First-principles data

Al8Cu3La3 (Immm, no. 71); r2SCAN meta-GGA; ⟨q_Bader⟩(La): 1.28 e; ⟨q_Bader⟩(Cu): -1.33 e; ⟨q_Bader⟩(Al): 0.02 e
Ag3LaS3 (R-3, no. 148); r2SCAN meta-GGA; modulus of elasticity in shear: 21.6 GPa; elastic modulus: 57.7 GPa; Poisson's ratio: 0.34; ρ_calc: 5.78 g cm⁻³; hydrostatic bulk modulus: 58.7 GPa; universal anisotropy index A^U: 0.21
ZrSrTe4 (Cmcm, no. 63); r2SCAN+rVV10; ⟨q_Bader⟩(Sr): 1.48 e; ⟨q_Bader⟩(Zr): 1.76 e; ⟨q_Bader⟩(Te): -0.81 e
KLiSi2O5 (P21); r2SCAN meta-GGA; Li NQCC (absolute value): 0.194 MHz; max. NQR freq. (Li): 0.103 MHz
Ir4Rh3Co2 (C2/m, no. 12); r2SCAN meta-GGA; Co 3d orbital occupancy per atom: 7.6; occupied Co 3d band centre relative to EF: -2.95 eV; Rh 4d orbital occupancy per atom: 8.2; occupied Rh 4d band centre relative to EF: -3.23 eV; Ir 5d orbital occupancy per atom: 7.9; occupied Ir 5d band centre relative to EF: -3.78 eV
GaLaCa (P63/mmc, no. 194); r2SCAN meta-GGA; DOS at EF: 0.11 per eV per atom
Dy9Sb5O5 (P4/n, no. 85); r2SCAN meta-GGA; volume: 22.4 Å³ per atom [observed: volume = 22.41 Å³/atom (296 K, diffraction)]
ordered La3AsSe1.5S0.5 (C2/m, no. 12); r2SCAN+rVV10; plasma frequency: 3.64 eV; RMS Fermi velocity: 5.81 ×10⁵ m/s; figure of merit ρ0λ: 22.6 ×10⁻¹⁶ Ω m²; minimum plasma energy ħω_p: 3.37 eV; maximum Drude plasma frequency: 3.85 eV; ρλ along the most favorable axis: 20.4 ×10⁻¹⁶ Ω m²